Calculations on Sn3Cs4Br12 (R3m, #160) with HSE06 hybrid DFT yield a calculated bandgap of 1.00 eV. Calculations on Sn4IrLi (I4/mcm, #140) with DFT (PBE) yield a calculated bandgap of 0.00 eV. Calculations on Fe2OCl2 (Fddd, #70) with PBE+U yield a calculated bandgap of 2.61 eV. Calculations on LiSrSb (Pnma) with HSEsol yield a calculated bandgap of 1.12 eV. Calculations on TlB2F7 (R-3m, #166) with DD-r2SCANH with spin-orbit coupling yield a calculated bandgap of 10.05 eV. Calculations on AgDyGe (P-62m, #189) with HSE06 hybrid DFT (remark: 4f levels left out) yield a calculated bandgap of 0.00 eV. With r2SCAN meta-GGA, we obtain for LuHf2O4(AsO4) (I-42m) a calculated bandgap of 4.79 eV. Calculations on MgS2O7 (P21, #4) with DFT (PBE) yield a calculated bandgap of 5.47 eV. With HSE06+D3, we obtain for ScOF (Pmmn) a calculated bandgap of 6.55 eV. With r2SCAN+U, we obtain for Pd2MnF6 (Aea2, #41) a calculated bandgap of 1.48 eV. Calculations on K2AuBi (Cmcm) with HSE06 hybrid DFT yield a calculated bandgap of 1.45 eV. With r2SCAN meta-GGA, we obtain for AuKO2 (Cmcm, #63) a calculated bandgap of 1.89 eV. Calculations on Hf2Re3Rh (P63/mmc) with r2SCAN meta-GGA yield a calculated bandgap of 0.00 eV. With r2SCAN meta-GGA, we obtain for Sn3Na4S8 (P-4, #81) a calculated bandgap of 2.34 eV. With r2SCAN meta-GGA, we obtain for BeLiNaF4 (P63, #173) a calculated bandgap of 7.20 eV. Calculations on Tl3SbS3 (R3m) with an optimally tuned hybrid with spin-orbit coupling yield a calculated bandgap of 1.65 eV. As measured, it has a band gap of 1.78 eV (optical spectroscopy). Calculations on AgBaSb (P63/mmc, #194) with HSE06 with spin-orbit coupling yield a calculated bandgap of 0.35 eV. Calculations on TiFeAs (P-62m) with r2SCAN meta-GGA yield a calculated bandgap of 0.00 eV. With r2SCAN+U+rVV10, we obtain for Mn2Rb3F7 (I4/mmm, #139) a calculated bandgap of 4.06 eV. Calculations on CrTi2B6 (P6/mmm, #191) with r2SCAN meta-GGA yield a calculated bandgap of 0.00 eV. Calculations on Na6Si2O7 (P1, #1) with HSE06 hybrid DFT yield a calculated bandgap of 4.81 eV. Calculations on Bi4Tl3O12 (R3, #146) with r2SCAN meta-GGA yield a calculated bandgap of 0.00 eV. Calculations on paraelectric SbSI (Pnma) with HSE06 hybrid DFT yield a calculated bandgap of 2.29 eV. Experiment gives it a band gap of 1.89 eV (paraelectric orthorhombic Pnma, single crystal, 300 K, optical absorption spectroscopy). With HSE06 hybrid DFT, we obtain for HgRb2O2 (P42/mcm, #132) a calculated bandgap of 3.43 eV.